According to LDA, SO₂ (sulfur dioxide) [Aea2, no. 41] has a volume of 14 Å³ per atom. In experiments on it, the volume is 18.45 Å³/atom (143 K, diffraction). At the GGA-PBEsol level, V₆CrRu [Cmmm, no. 65] (pressurized to 5 GPa) shows a volume of 12 Å³ per atom. At the GGA-PBEsol level, MnCo₇ [P4/mmm, no. 123] shows a volume of 10 Å³ per atom. At the GGA-PBEsol level, PtCo₂NiGe₄ [Pm, no. 6] shows a volume of 14 Å³ per atom. According to rSCAN, RhHf [Pm-3m] has a volume of 17 Å³ per atom. In the lab, it shows a volume of 16.80 Å³/atom (diffraction). According to GGA-PBEsol, Ag₂CuPO₄ [P1, no. 1] (+0.8% axial strain in the [001] direction) has a volume of 13 Å³ per atom. At the GGA-PBEsol level, MgS₂ [R-3m, no. 166] shows a volume of 20 Å³ per atom. According to GGA-PBEsol, Ti2NbMoSi4 [Pmmm] has a volume of 14 Å³ per atom.